At the DFT-HSE06 level, the (001) surface of NiPt (I41/amd) (3.8 Å film) shows a net spin moment of 0.73 μ_B/atom.
According to DFT-HSE06, the Ag$_2$Se$_3$Si(010) surface (P2$_1$/c, monoclinic) (10.3 Å film) has a mean NN distance of 2.364 angstrom, a slab thickness between the outermost nuclei of 8.830 angstrom and a smallest interatomic separation of 2.179 angstrom.
At the TM level, Mn3FeSe4F4 (P3m1) shows a net spin moment of 1.20 μ_B/atom.
According to MACE-MPA-0 (machine-learned potential), Sb$_2$SnSrZn (Cmc2$_1$, orthorhombic) has a formation enthalpy of -0.40 eV per atom.
According to DFT-r2SCAN, Cu$_4$InTe$_8$Tl$_3$ (C2, monoclinic) (remark: doubtful: it includes the strain energy of another functional's geometry) has an energy of mixing ΔE$_{mix}$ (reference states: CuInTe$_2$ and CuTlTe$_2$, both in space group I$\bar{4}$2d) of 0.502 meV/atom.
At the DFT-HSE06 level, the La$_2$Pd$_2$RhSn$_3$Y(010) surface (Amm2, orthorhombic) (19.6 Å film) shows an average DOS within approximately ±0.2 eV of the Fermi level of 0.340 states/eV per atom.
According to AM05, the (10-10) surface of La3Pt2In3 (P-62m) (20.2 Å film) has a calculated energy band gap of 0.00 eV.
At the DFT-PBEsol level, the (10-11) surface of Pd7Ag6 (R-3m) (4.4 Å film) shows a surface energy σ of 1.37 J/m^2.
According to optB86b-vdW, the AgSc$_4$Zr(101) surface (P4/mmm, tetragonal) (9.3 Å film) has a work function φ of 3.42 eV.
At the DFT-r2SCAN level, Ba$_2$N$_2$Ni (I4/mmm, tetragonal) shows a formation enthalpy of -0.62 eV per atom.
According to rVV10, a two-dimensional crystal of SSeSnZn (P3m1, trigonal) (2 layers) has an energy of cleavage of 0.37 J/m^2.
At the DFT-HSE06 level, the Pb$_3$Se$_2$Te(110) surface (P2/m, monoclinic) (7.6 Å film) shows an EA of 3.96 eV.
According to HISS, AlMnPtTi (F$\bar{4}$3m, cubic) has a calculated lowest direct band-gap energy E$_{dir}$ of 2.263 eV and a direction-averaged hole mass m$_h$ (harmonic mean) of 0.512 m_0.
According to PET-OMat-S (machine-learned potential), Au$_3$Zn (Pm$\bar{3}$m, cubic) has a cell volume per atom of 17.2 Å^3/atom. In experiments on Au3Zn (Cmce), the volume is 16.26 Å³/atom (diffraction).
According to PET-OMAD-S (machine-learned potential), MoNb$_6$Ta (Cmcm, orthorhombic) has a Hill-averaged shear modulus G$_H$ of 29.45 GPa, an E$_{Hill}$ of 83.31 GPa, a highest zone-center phonon frequency of the computed cell of 226.2 cm^-1, an energy of mixing ΔE$_{mix}$ (reference states: Nb$_3$Mo and Nb$_3$Ta, both in space group I4/mmm) of -0.237 meV/atom, a Poisson's ratio (Voigt–Reuss–Hill average) of 0.414 and a polycrystalline P-wave velocity of 4.480 km s⁻¹.
At the DFT-HSE06 level, a neutral Nb vacancy (site 1 of 2) in MgGeNb2O8 (Cm) (36-atom cell) shows a calculated largest spacing between adjacent energy levels near the Fermi level of 1.184 eV, a calculated HOMO-LUMO energy gap ΔE$_{HL}$ of 0.774 eV, a total magnetization of the cell of 5 μB and a maximum atom-resolved spin moment of 1.233 μB.